LAK on r2SCAN geometries predicts that a Ga atom (bonded to 4 O; 3.54 Å from the defect) at an O vacancy holding one H (charge +1; as H on metal; the missing O was bonded to 2 In, 1 Ga and 1 Zn; nearest metals In at 2.1 Å, In at 2.3 Å, Ga at 2.3 Å, Zn at 3.0 Å and Zn at 3.4 Å) in a-InGaZnO (In:Ga:Zn = 2:1:3) (remark: such values missed their lab check; a learned potential made the glass; the sign means little, as η is near 1) has a quadrupole coupling C_Q of ⁷¹Ga of 13.8 MHz.
rev-vdW-DF2//r2SCAN+rVV10 gives the reaction Hf* + 4 F* + 3 HI(g) → Hf vacancy + HfFI3(g) + 3 HF(g) at a top Hf atom (originally bonded to 6 F) on HfF4 surface with (100) orientation (1.52 nm² slab cell) (remark: r2SCAN+rVV10 missed its lab check on which materials etch) an overall reaction energy per atom removed of 3.78 eV.
harmonic transition-state theory on rev-vdW-DF2 gives SiH3SiHSiH3* → SiH3SiH* + SiH3* on Si-terminated PtSi(011) (b < a < c) (remark: this method missed its lab check on barriers; an earlier saddle may be higher) a log10 of the forward rate constant in s⁻¹ (200 °C) of 5.0, a log10 of the forward rate constant in s⁻¹ (300 °C) of 6.2, a log10 of the forward rate constant in s⁻¹ (400 °C) of 7.1 and a log10 of the backward rate constant in s⁻¹ (300 °C, per site at unit coverages) of 2.4.
r2SCAN-D4/SMD//B3LYP-D4 gives the H3PO4-facilitated splitting of the Si–N linkage of Si(NHSiH3)(OH)2-NHSiH3 (a molecular model of silicon nitride) by water in aqueous media (plus 3 explicit H2O, etchant conc. 1 M, proceeding associatively) (remark: this method missed its lab check; the change with temperature is unreliable; ωB97M-V's Si-N barriers are far below those from measured etch rates) a log10 of the Eyring rate per bond in s⁻¹ (80 °C, 1 mol/L of etchant) of 4.2 and a log10 of the Eyring rate per bond in s⁻¹ (160 °C, 1 mol/L of etchant) of 3.7.
HISS predicts that amorphous In-Zn-O (In:Zn = 1:5) containing one interstitial N2 molecule (at a site beside a void where it rests at charge 0 as an N2 molecule, with N bonded to Zn at 2.46 Å, and N bonded to Zn at 2.18 Å, Fermi level at the conduction band minimum, against N2 gas) (remark: a learned potential made the glass; not checked against measurements; without dispersion; one site in one model; includes a lasting rearrangement of the glass) has a formation energy (charge 0) of 1.71 eV.
r2SCAN+rVV10//rev-vdW-DF2 gives the reaction MoCp(CO)2(NO)* → MoCp(CO)(NO)* + CO* on Mo(110) precovered with 1.1 (Cp) per nm² (slab cell with a surface area of 1.75 nm²) (remark: the same calculation in rev-vdW-DF2 missed its lab check on clean surfaces' barriers; the barrier may be too high, as the path starts above the reactants' lowest state) an energy of the transition state relative to the gas-phase reactant of -6.09 eV.
r2SCAN+rVV10 gives the reaction H* + H* → H2(g) (recombinative desorption) at neighbouring atoms of two dimers in one row (Ge-H and Ge-H) on Si(001) surface with a 2×1 surface unit cell and H termination (in-plane supercell area 2.36 nm²) (remark: this method missed its lab check on barriers) an activation barrier of 1.69 eV, a reverse barrier (from the adsorbed products) of 0.03 eV and an overall barrier (largest rise from any state to a later one, desorption included) of 1.72 eV.
HSE06-D3(BJ)//r2SCAN+rVV10 gives the reaction [C4H9N]H* + Hf(NMe2)4 → [C4H9N]Hf(NMe2)3* + HNMe2 (Hf(NMe2)4 = tetrakis(dimethylamido)hafnium) at a full inhibitor layer of butylamine (bound by BuNH2 + OH* → C4H10N* + H2O; 4.2 per nm²) on a-HfO2 slab with 6.7 surface OH per nm² (in-plane cell area 1.19 nm²) (remark: not checked against measurements; one patch of a glass that a learned potential made) a transition-state energy (relative to the separated reactants) of 1.77 eV, an activation barrier (from the adsorbed state) of 2.55 eV, a reaction energy (from the separated reactants to the adsorbed products) of 0.73 eV and a reaction energy (from the separated reactants to the separated products) of 0.36 eV.
rev-vdW-DF2 gives tetragonal Pt-Al compound Pt8Al21 in I4_1/a, tetragonal a formation energy of -0.76 eV/atom. Experimentally, it has a formation enthalpy of -2088 kJ/mol (quoted from the de Boer and Pretorius compilations).
rev-vdW-DF2 gives the dissociation of adsorbed CH3N(CH3)CH2CHN(CH3)CH3 into adsorbed CH3N(CH3)CHCHN(CH3)CH3 and H on Co(0001) (remark: this method missed its lab check) an activation barrier from the adsorbed reactant of 0.43 eV.
LAK on r2SCAN geometries gives a Ga atom (neighbours O at 1.81, 1.86 and 1.87 Å; nearest metal Ga at 2.88 Å; 1.9 Å from the defect) at an O vacancy (charge +1; the missing O was bonded to 3 Ga; nearest metals Ga at 1.6 Å, Ga at 1.9 Å, Ga at 2.4 Å, Zn at 3.5 Å and Zn at 3.7 Å) in amorphous Ga-Zn oxide (Ga:Zn = 1:2) (remark: a learned potential made the glass; this form is never the stable one in HSE06) a net s spin on the atom (in its PAW sphere) of 0.044 electrons, a net p spin on the atom (in its PAW sphere) of 0.073 electrons and a net d spin on the atom (in its PAW sphere) of 0.013 electrons.
LAK on r2SCAN geometries predicts that an H atom (neighbours In at 1.89 Å (which has 4 O), In at 1.91 Å (5 O); nearest O at 2.33 and 2.35 Å) at an O vacancy holding one H (charge 0; as H on metal; the missing O was bonded to 3 In and 1 Ga; nearest metals Zn at 1.7 Å, Ga at 1.8 Å, In at 2.5 Å, Zn at 2.9 Å and Zn at 3.5 Å) in amorphous In-Ga-Zn oxide (In:Ga:Zn = 3:1:2) (remark: not checked against measurements; a learned potential made the glass; this form is never the stable one in HSE06) has an isotropic ¹H hyperfine coupling of 21.3 MHz, a principal ¹H hyperfine value (smallest in size) of 20.5 MHz, a principal ¹H hyperfine value (middle in size) of 20.7 MHz and a principal ¹H hyperfine value (largest in size) of 22.5 MHz.
r2SCAN+rVV10 gives Y/Si co-doped HfO2 (12.5/6.25 cat.%, antipolar o-phase, Pbca) with 3.12% of its O sites vacant for charge balance (zero external stress, random alloy modelled by one Hf26Y4Si2O62 SQS) (remark: not checked against measurements) a shortest edge of the pseudocubic cell of 5.025 Å, a middle edge of the pseudocubic cell of 5.057 Å and a longest edge of the pseudocubic cell of 5.257 Å.
r2SCAN on r2SCAN+rVV10 geometries predicts that a C atom (bonded to 3 H and C) of intact adsorbed HexSH on (2×2)-O/Ru(0001) (0.25 ML, hcp hollow) (θ = 0.99 nm⁻²) has a Bader charge of C (ground state) of -0.01 e, a Bader charge of C (with the core hole, counting its charge) of -1.12 e and an adsorbate's gain of Bader electrons with the core hole (which overstates the charge transfer) of 0.37.
r2SCAN on rescaled PBEsol geometries predicts that a free-standing 0.46 nm diameter [110] nanowire of CoAl in Pm-3m (6 atoms per repeat, as Al3Co3) (remark: this method missed its lab check on elements' work functions; partly reconstructed from the ideal cut) has a work function of 4.10 eV.
r²SCAN gives Ti solute atom at the [001] symmetric tilt Σ5 (210) grain boundary in face-centred cubic Ir (most favorable segregation site, 1 solute per 0.83 nm²) a shortest Ti-Ir distance from the solute of 2.58 Å, a Bader charge of the Ti solute of 1.62 e and a Voronoi volume of the Ti solute of 14.2 Å³.
transition-state theory on ωB97M-V//PBE0-D3(BJ) gives the gas-phase reaction B(NEtMe)3 + NH3 → B(NH2)(NEtMe)2 + HNEtMe (remark: not checked against measurements; the barrier from the reactants' complex may be much higher) a log10 of the rate per molecule in s⁻¹ under 100 Pa of the co-reactant (200 °C) of -11.2, a log10 of the rate per molecule in s⁻¹ under 100 Pa of the co-reactant (300 °C) of -8.9 and a log10 of the rate per molecule in s⁻¹ under 100 Pa of the co-reactant (400 °C) of -7.2.
PBEsol on r2SCAN+rVV10 geometries predicts that the Ruddlesden-Popper phase Sr2HfO4 (unstressed P42/ncm phase, ideal Ruddlesden-Popper setting with a ≤ b) (remark: this method missed its lab check) has an optical permittivity along a of 4.09, an optical permittivity along b of 4.09 and an optical permittivity along c of 4.09.
PBE0-D3(BJ)/SMD//B3LYP-D4 with no outer waters and a literature proton hydration energy predicts that the deprotonation of aqueous [In(NH3)(H2O)5]³⁺ to give [In(NH3)(OH)(H2O)4]²⁺ and H⁺ (remark: the same calculation in ωB97M-V/SMD missed its lab check; the method's mean absolute error on like measurements is 4.1 log units) has a pKa at 25 °C of 1.6.
HSE predicts that Al on Si's site next to interstitial H in β-Si3N4 in P63/m (charge -1, spin 1/2, about Cs symmetry) (remark: this charge is never the stable one) has a net spin on all the Al atoms of 0.00 electrons, a net spin on all the H atoms of 0.80 electrons, a net spin on all the N atoms of 0.20 electrons and a net spin on all the Si atoms of 0.00 electrons.
HSE06 on r2SCAN geometries predicts that a Zn atom (neighbours O at 1.97, 1.98 and 2.17 Å; H at 1.53 Å; nearest metal Zn at 2.83 Å; 1.53 Å from the defect) at interstitial H (charge -1; as H on metal; nearest metals Zn at 1.5 Å, In at 2.0 Å, In at 3.3 Å, Zn at 3.6 Å and In at 3.7 Å) in a-InGaZnO (In:Ga:Zn = 1:1:2) (remark: such values missed their lab check; a learned potential made the glass; usually not the lowest form at this charge; includes a lasting rearrangement of the glass) has a quadrupole coupling C_Q of ⁶⁷Zn of -36.7 MHz and a field-gradient asymmetry η of 0.78.
LAK on r2SCAN geometries predicts that an O atom (bonded to 3 Ga; 2.87 Å from the defect) at an O vacancy holding two H (charge +2; as one H on metal and a hydroxyl; the missing O was bonded to 2 In and 1 Ga; nearest metals Ga at 1.9 Å, In at 2.3 Å, In at 2.3 Å, Ga at 3.6 Å and In at 3.7 Å) in amorphous indium-gallium oxide (1:1 In:Ga) (remark: such values missed their lab check; a learned potential made the glass) has a quadrupole coupling C_Q of ¹⁷O of 5.47 MHz.
PBEsol on HSE06 geometries gives a Si dangling bond (backed by three Si, a centre of the Pb family) (charge -1; 0.7 Å into the Si from the interface; nearest its centre are Si at 0.0 Å, Si at 2.3 Å and Si at 2.3 Å) in a stack of Si(001)–SiO2 interface model 3 (remark: atoms' shifts narrowly missed their lab check; one small model of the interface) an initial-state Si 2p binding-energy shift caused by the defect (one atom 0.0 Å from the defect's centre) of -1.07 eV, an initial-state Si 2p binding-energy shift caused by the defect (one atom 2.3 Å from the defect's centre, the lower in value of 2 sorts there) of -0.61 eV, an initial-state Si 2p binding-energy shift caused by the defect (one atom 2.3 Å from the defect's centre, the higher in value of 2 sorts there) of -0.50 eV, an initial-state Si 2p binding-energy shift caused by the defect (one atom 2.4 Å from the defect's centre) of -0.48 eV, an initial-state O 1s binding-energy shift caused by the defect (one atom 3.1 Å from the defect's centre) of -0.56 eV and an initial-state O 1s binding-energy shift caused by the defect (one atom 3.5 Å from the defect's centre, the lower in value of 2 sorts there) of -0.55 eV.
RPA on r2SCAN's orbitals gives an K atom dissolved interstitially in amorphous Zr2Al2O7 (charge q = +1, average of all cells) (remark: not checked against measurements; a learned potential made the glass; a lower path may be missing; from 1 of 2 cells) a change from r2SCAN in the barrier to migrate 10 Å from its lowest site of 0.12 eV.